diamond cubic Sn, (110) plane strained biaxially by +0.8% by DFT (PBEsol) -> longitudinal wave speed cL in a polycrystal 3.519 km s⁻¹, polycrystalline shear wave velocity 1.976 km s⁻¹, Debye temperature derived from elastic moduli 199.5 K; vs experiment: unstrained Sn (I41/amd): longitudinal speed of sound 3.32 km/s (polycrystal, 295 K), transverse speed of sound 1.67 km/s (298 K); unstrained Sn (gray, Fd-3m): Debye temperature 210 K (calorimetric, low-temperature limit)
zinc-blende ZnSe [F-43m], +2.25% biaxial strain in the (001) plane by DFT (PBEsol) -> electron effective mass 0.09 m0; vs experiment: unstrained ZnSe (F-43m): electron mass 0.14 m_e (298 K)
rock-salt TaC, 7.5 GPa by DFT (PBEsol) -> computed Eg 0.00 eV
GaInN2 [#166] by TPSS -> mean atomic volume 11.2 Å³ per atom
ZnPt [#187] by PW91 -> average DOS within approximately ±0.2 eV of the Fermi level 0.475 states/eV per atom, avg. Fermi velocity vF 7.422 10⁵ m/s, intraband plasma frequency ωp (isotropic average) 7.784 eV, ωp (basal plane) 7.122 eV, ħω_p,c 8.964 eV, direction-averaged ρλ 7.519 10⁻¹⁶ Ω m²
BeCdSeTe [#25] by GW (G0W0 from PBE) -> computed Eg 1.89 eV
KLaTe2 [#166] by DFT-LDA -> electron effective mass 0.54 m0
Li2CN2 [#139], (001) plane strained biaxially by -3% by DFT (PBEsol) -> mean atomic volume 11.1 Å³ per atom; vs experiment: unstrained Li2CN2 (I4/mmm): volume 11.78 Å³/atom (diffraction)